First-principles data

Formula	Symmetry	System	Functional	Cell volume per atom [Å^3/atom]	observed
hcp Zn	P63/mmc	-	r2SCAN	14.3	volume 15.21 Å³/atom (diffraction)
cubic HfPtSi	F-43m	-0.75% equibiaxial strain in (111)	vdW-DF-cx	18.4	unstrained HfPtSi (Pnma): volume 15.91 Å³/atom (diffraction)
cubic KTaO3	-	-	r2SCAN	12.8	volume 12.69 Å³/atom (298 K, diffraction)
tetragonal Ta2RuAg	I4/mmm	-	PBEsol	16.0	-
AlB2-type MgB2	P6/mmm	-0.5% uniaxial strain along [11-20]	PET-OMat-S (machine-learned potential)	9.6	unstrained MgB2 (P6/mmm): volume 9.68 Å³/atom (diffraction)
NaCl-type SrSe	-	ε_[110] = -0.8%, uniaxial	PBEsol	29.6	unstrained SrSe (Fm-3m): volume 30.23 Å³/atom (diffraction)
hexagonal ZrPt3	P63/mmc	-	PW91	16.7	ZrPt3 (Pm-3m): volume 15.88 Å³/atom (diffraction)
cubic KF	Fm-3m	-	PBE	19.8	volume 19.11 Å³/atom (diffraction)
rhombohedral AlBN2	R3m	-	PBE+D3	8.2	-
tetragonal ordered Ga0.5Al0.5Sb	P-4m2	-	r2SCAN	29.2	-
tetragonal Li2Zn2AsP	P-4m2	1/1 SL	optB88-vdW	17.0	-
hexagonal CoTe	P63/mmc	-	vdW-DF-cx	17.5	-